First-principles data

Calculations on Mn3IrRhSe8 [Cm] (at 2 GPa) with HSE12s (remark: not the ground state) yield a net moment of 0.85 μB per atom.
Calculations on CoNiAgCu [Pmm2, no. 25] (-1% uniaxial strain along [001]) with LDA yield a net moment of 0.47 μB per atom.
Calculations on MnPd<sub>2</sub> [Fmmm, no. 69] with WC yield a net moment of 0.00 μB per atom.
Calculations on LaFe4Al8 [I4/mmm] (-0.75% biaxial strain in the (001) plane) with TM yield a net moment of 0.45 μB per atom.
With r2SCAN, we obtain for Fe<sub>4</sub>PtNi<sub>5</sub> [C2/m, no. 12] a net moment of 1.55 μB per atom.
With HSE06, we obtain for FePd<sub>5</sub>Sb [P4/mmm, no. 123] (-1.5% uniaxial strain along [110]) a net moment of 0.00 μB per atom.
Calculations on NaBaVF6 [P312] (-1% biaxial strain in the (0001) plane) with HSE06 yield a net moment of 0.22 μB per atom.
Calculations on Rh<sub>3</sub>Co [Pm-3m, no. 221] (+0.75% uniaxial strain along [110]) with PBEsol yield a net moment of 0.69 μB per atom.
With HSE06, we obtain for TiAuAg [I4mm, no. 107] (on the lattice of ScAuAg) a net moment of 0.34 μB per atom.
Calculations on U<sub>3</sub>RuRh<sub>2</sub>Sn<sub>3</sub> [P-6, no. 174] (+1.5% biaxial strain in the (0001) plane) with PBEsol yield a net moment of 0.61 μB per atom.
Calculations on Co<sub>21</sub>NiPt<sub>2</sub> [Immm, no. 71] (at 1.5 GPa) with r2SCAN yield a net moment of 1.71 μB per atom.
Calculations on EuSe<sub>2</sub> [P4/nmm, no. 129] (on the lattice of LaSe2) with r2SCAN yield a net moment of 2.11 μB per atom. As measured, unstrained EuSe2 (tetragonal, I4/mcm) has a saturation moment per atom of 2.333 μB (single crystal, in a saturating field, 2 K, isothermal magnetisation).
Calculations on UCo<sub>5</sub>Si<sub>3</sub> [P4/mmm, no. 123] with PBEsol+SOC (remark: doubtful) yield a net moment of 0.39 μB per atom.
With PBEsol, we obtain for V<sub>2</sub>Ni<sub>3</sub> [Cmcm, no. 63] a net moment of 0.24 μB per atom.
With HSE06, we obtain for MnS<sub>2</sub> [P-3m1, no. 164] a net moment of 1.00 μB per atom.
Calculations on Fe<sub>2</sub>Pt<sub>7</sub> [P-62m, no. 189] with PBEsol yield a net moment of 0.95 μB per atom.